Calculated properties

Within GGA-PBE, KScHf$_{2}$O$_{6}$ (Amm2, no. 38) is found to have a harmonic mean of the directional hole effective masses of 1.825 mₑ.
ordered MoS$_{0.25}$Se$_{1.75}$ (P3m1, no. 156) (biaxial ε$_{∥}$ = +2%, (0001) plane) was studied in r2SCAN+D3(BJ), where its atomic volume equals 20.8 A^3/atom.
rhombohedral potassium metaniobate (R3m, no. 160) ([0001] axis strained by +2%, remaining dimensions unchanged) was studied in GGA-PBE (remark: without LO-TO splitting), where its highest-frequency Γ mode without LO–TO splitting equals 607 cm-1. When unstrained KNbO3 (R3m) is measured, the highest zone-centre phonon is 600 cm⁻¹ (A1(TO) frequency).
In$_{2}$BAlN$_{4}$ (I$\bar{4}$, no. 82) (biaxial ε$_{∥}$ = +2%, (001) plane) was studied in PBEsol+D3, where its atomic volume equals 11.3 A^3/atom.
Within PET-OMat-S (machine-learned potential), ordered Al$_{0.25}$In$_{0.75}$P (P$\bar{4}$3m, no. 215) is found to have an atomic volume of 24.9 A^3/atom.
Within LDA, NaZnHI$_{2}$ (Pmmm, no. 47) is found to have a calculated bandgap energy of 0.30 eV.
Within HSE06@PBE, TlKPb2I6 (P4/mmm) is found to have a calculated direct gap E$_{g}$,dir of 1.824 eV.
Within GGA-PBE, lanthanum iron oxide (R$\bar{3}$c, no. 167) (spin-unpolarized) is found to have an electronic density of states near the Fermi level (within about 0.2 eV) of 1.189 states/eV per atom.
Within HSE06@PBE, cubic diamond (carbon) (biaxial ε$_{∥}$ = -1%, (001) plane) is found to have a calculated direct gap E$_{g}$,dir of 6.878 eV. In experiments on unstrained C (diamond, Fd-3m), the smallest direct gap is 7.3 eV (Γ25'v to Γ15c).
Within r²SCAN, a sheet of SnPt2Se6 (on the lattice of SnPt2S6) is found to have a mean nearest-neighbor separation of 2.506 angstrom, a thickness t measured between outermost atomic centres of 3.164 angstrom and an average of the 3 shortest interatomic distances from the Se site of 2.543 angstrom.
ZrSi$_{2}$O$_{6}$ (C222, no. 21) was studied in PET-OMAD-S (machine-learned potential), where its atomic volume equals 17.1 A^3/atom.
Within GGA-PBEsol, a free-standing 2D crystal of ZrPbPBr (ε$_{biax}$ = +0.8% in plane) is found to have an electronic density of states near the Fermi level (within about 0.2 eV) of 0.405 states/eV per atom, a strain-induced change in total energy of 0.719 meV per atom and an average in-plane stress (tensile positive) of 0.679 N/m.